Q: What does PBE+U give for Zn3InFeO6 [Cm]?
A: The largest spin moment on one atom is 4.220 μB.

Task: estimate the PBE+D3 result for LiCuAsCl [Pmmn, orthorhombic] (remark: doubtful: it includes the strain energy of another functional's geometry).
Answer: formation energy -0.73 eV per atom

Q: What does MS2 give for a 2D form of zirconium ditelluride?
A: The work function is 4.99 eV.

Task: estimate the WC result for La₃YN [Pm3̄m, cubic] (fixed La₃InN cell).
Answer: density of states within about 0.2 eV of the Fermi level 0.964 states/eV per atom

Measurements on ZrO2 (α, monoclinic, P21/c) find a formation enthalpy of -3.8022 eV/atom (single crystal, 298.15 K).
Task: estimate the PBE result for cubic zirconium dioxide [Fm3̄m, cubic].
Answer: formation energy -3.53 eV per atom

In the lab, MgGeO3 (phase not stated) shows a formation enthalpy of -1208.3 kJ/mol (298 K).
Q: What does SevenNet-0 (machine-learned potential) give for clinopyroxene MgGeO3 [C2/c]?
A: The formation energy is -2.18 eV per atom.

Q: What does revTPSS give for CaGaAl₂As [P3m1, trigonal] (uniaxially strained by -1% along [0001])?
A: The calculated band gap is 0.00 eV.

Q: What does MACE-MPA-0 (machine-learned potential) give for ordered W₀.₂Mo₀.₈C [Amm2, orthorhombic]?
A: The volume is 10.3 Å³ per atom.

Task: estimate the rev-vdW-DF2 result for VMoSe₄ [P6̄m2, hexagonal].
Answer: magnetic moment 0.14 μB per atom

Task: estimate the LDA result for titanium monosilicide [Cmmm, orthorhombic] (uniaxially strained by -0.8% along [001]).
Answer: density of states within about 0.2 eV of the Fermi level 0.553 states/eV per atom, energy relative to the unstrained cell 0.546 meV/atom and uniaxial stress, positive in tension -1.516 GPa

Measurements on TaB2 (P6/mmm) at ambient pressure find a volume of 8.98 Å³/atom (diffraction).
Task: estimate the SCAN result for AlB2-type tantalum diboride [P6/mmm, hexagonal] (P = 4 GPa).
Answer: volume 8.9 Å³ per atom

Q: What does optB88-vdW give for Ti₂Co₃Ag [R3̄m, rhombohedral] (remark: doubtful: it includes the strain energy of another functional's geometry)?
A: The formation energy is 0.00 eV per atom.

Q: What does PBE0@PBE give for ordered Sn₀.₇₅Ge₀.₂₅Se₂ [P2/m, monoclinic] (remark: doubtful: the step to a band edge, which was taken from another method's bands, may not hold here)?
A: The calculated band gap is 1.25 eV.

Q: What does PET-OMat-S (machine-learned potential) give for a sheet of Cu2WS4 (+4% biaxial strain in its plane)?
A: The energy relative to the unstrained cell is 22.60 meV/atom and the mean in-plane stress, positive in tension is 1.935 N/m.

As measured, unstrained CdSe0.4Te0.6 (alloy) has a band gap of 1.32 eV (minimum of gap versus composition).
Q: What does PBE give for ordered CdSe₀.₄Te₀.₆ [R3m, rhombohedral] (+1.12% [11̄00]/[112̄0] shear strain)?
A: The calculated band gap is 0.17 eV.

Task: estimate the r2SCAN result for Zr₃Sc [Pm3̄m, cubic].
Answer: volume 23.5 Å³ per atom

Task: estimate the r2SCAN result for Zr2CN [P4/mmm] (remark: without LO-TO splitting).
Answer: highest zone-center phonon 512 cm⁻¹

Q: What does WC give for gadolinium orthogallate [R3c, rhombohedral]?
A: The largest spin moment on one atom is 6.910 μB.

Q: What does PBEsol+D3(BJ) give for Ga5AlN6 [Cm]?
A: The electron effective mass is 0.18 electron masses.

As measured, SiC (cubic, F-43m) has a smallest direct gap of 6.0 eV (300 K).
Task: estimate the r2SCAN result for 19H-silicon carbide.
Answer: calculated smallest direct gap 3.537 eV

Q: What does PBEsol+D3(BJ) give for strontium stannate [P6₃mc, hexagonal]?
A: The electron effective mass is 0.36 electron masses.

Q: What does PBE give for Pt2Sn3 [P63/mmc] (remark: doubtful: it includes the strain energy of another functional's geometry)?
A: The formation energy is -0.48 eV per atom.

Task: estimate the GLLB-SC result for ordered Zn₀.₅Cd₀.₅Te [R3m, rhombohedral].
Answer: calculated smallest direct gap 1.415 eV

Task: estimate the LDA result for ordered Cs₀.₂K₀.₈ [C2/m, monoclinic].
Answer: formation energy 0.01 eV per atom